First-principles data

Sc2Se3 (#163) by HSE06 => calculated widest band gap in the vicinity of the Fermi level 1.798 eV, calculated HOMO-LUMO gap 1.798 eV; vs measured: Sc2Se3 (Fddd): band gap = 2.13 eV
Pt2Co4TaTi (#25), neutral vacant Co site (site 1 of 4), cell size N_atoms = 32 by PBEsol => density of electronic states g(E) within roughly 0.4 eV on either side of the Fermi level 0.823 states/eV per atom, spin polarisation near the Fermi level -40.99 %, net spin magnetization integrated over the cell 8.459 Bohr magnetons, largest local magnetic moment (spin contribution) 1.141 Bohr magnetons
Ta15W (Pm-3m), Nb substituting for Ta (site 1 of 4), 1 in 30 by r2SCAN => length of lattice vector a 6.592 Å, doped-site bond distance d_avg, averaged over the 8 nearest neighbours 2.882 Å, atomic volume change ΔΩ/Ω_0 -0.002 %
Ti2Ir2In (P4/mbm), neutral In-on-Ti antisite, 30-atom cell by TM => density of electronic states g(E) within roughly 0.4 eV on either side of the Fermi level 0.614 states/eV per atom
Zn3Be2SSe4 (#119), (100) slab, film 3.8 angstroms in thickness by HSE06 => conduction band minimum below the vacuum level 2.6 eV
BiAgPdNi5 (#38) by PET-OMat-S (machine-learned potential) => Debye temperature Θ_D from the average sound velocity 287.8 K
AuNaS2O8 (#14), neutral vacant Na site, cell size N_atoms = 48 by r2SCAN+D3(BJ)-ATM => net spin magnetization integrated over the cell 0.997 Bohr magnetons, largest local magnetic moment (spin contribution) 0.050 Bohr magnetons
Na2RhF6 (P-31m), neutral Na interstitial, 27-atom cell by r2SCAN => net spin magnetization integrated over the cell 2 Bohr magnetons, largest local magnetic moment (spin contribution) 0.487 Bohr magnetons
1T-HfTe2, Hf-site Nb, 1 out of 9 by r2SCAN+rVV10 (remark: doubtful: it includes the strain energy of another functional's geometry) => substitutional energy 1.8 eV
InMg2NaSe4 (#121) by PBEsol => m_e* 0.20 m₀
Ni2Ta9S6 (#189) by HSE06 => density of electronic states g(E) within roughly 0.4 eV on either side of the Fermi level 0.297 states/eV per atom
CrRh2 (I4/mmm) by PBEsol (remark: without LO-TO splitting) => maximum zone-center phonon frequency (no LO-TO splitting) 284 cm⁻¹
PdNbSi (#62), Si-site Li, 25% Li doping by r2SCAN => density of electronic states g(E) within roughly 0.4 eV on either side of the Fermi level 0.521 states/eV per atom
RhLa2As2 (#194) by PET-MAD-S 1.6 (machine-learned potential) => volume per atom 24 A^3/atom
Ti2ZrC3 (#139), C-site Si (next to 2 Ti and 4 Zr), 1 out of 15 by PBEsol => substitutional energy 3.4 eV
NiC4N6 (#136) by TASK => largest local magnetic moment (spin contribution) 1.694 Bohr magnetons; vs measured: NiC4N6 (Pnnm): ordered moment = 2.21 μB (for Ni, neutron powder diffraction)
MoHfN (#156) by optB88-vdW => density of electronic states g(E) within roughly 0.4 eV on either side of the Fermi level 0.363 states/eV per atom
Ru12Nb3Ta (#229) by LDA (remark: doubtful: it includes the strain energy of another functional's geometry) => NbRu3–TaRu3 mixing energy (Pm-3m endmembers as reference) -0.467 meV/atom
GaMo2C MAX phase (#194), (10-10) slab, film 7.9 angstroms in thickness by HISS => density of electronic states g(E) within roughly 0.2 eV on either side of the Fermi level 0.486 states/eV per atom
Al3MoSc2 (#166), Sc-site Nb, 1 out of 16 by PET-MAD-S 1.6 (machine-learned potential) => substitutional energy 0.6 eV
La3MoO6 (R-3), neutral La vacancy, 40-atom cell by r2SCAN (remark: not the ground state) => net spin magnetization integrated over the cell 9 Bohr magnetons, largest local magnetic moment (spin contribution) 1.712 Bohr magnetons
SiC (#156), C-site Cl (site 2 of 5), 1 out of 20 by LDA (remark: doubtful: the cell, or its vacuum, may be too small for this result) => calculated widest band gap in the vicinity of the Fermi level 1.074 eV, calculated HOMO-LUMO gap 0.000 eV; vs measured: undoped SiC (4H, P63mc): band gap = 3.2 eV (300 K)
K2SiH6 (#164) by PET-OMAD-S (machine-learned potential) => bulk modulus K 19 GPa
VCoO4 (#12), (100) slab, film 16.6 angstroms in thickness by r2SCAN => conduction band minimum below the vacuum level 7.3 eV
InAg2Mg2 (#127), (100) slab, film 11.3 angstroms in thickness by PET-OMat-S (machine-learned potential) => surface energy γ 0.7 J/m^2
CuPt2Y (#123), Pt-site Ag, 1 out of 16 by SevenNet-l3i5 (machine-learned potential) => substitutional energy 1.3 eV
CuAuSi (#216), (110) slab, film 8.1 angstroms in thickness by r2SCAN (remark: doubtful) => density of electronic states g(E) within roughly 0.2 eV on either side of the Fermi level 0.260 states/eV per atom
In2Au4Pd (#65) by r2SCAN+SOC => density of electronic states g(E) within roughly 0.4 eV on either side of the Fermi level 0.359 states/eV per atom
TaTiB3 (#63), neutral vacant Ta site, cell size N_atoms = 50 by optB88-vdW => density of electronic states g(E) within roughly 0.4 eV on either side of the Fermi level 0.224 states/eV per atom
HP-clinoenstatite MgSiO3, O-site H (4-fold site), 1 out of 24 by LDA => net spin magnetization integrated over the cell 1 Bohr magnetons, largest local magnetic moment (spin contribution) 0.401 Bohr magnetons
InAgBa4 (#123) by OFR2 => density of electronic states g(E) within roughly 0.4 eV on either side of the Fermi level 1.054 states/eV per atom
Zn5CdSe6 (#21), Zn-site Ga (site 1 of 3), 1 out of 10 by r2SCAN (remark: doubtful) => substitutional energy 1.5 eV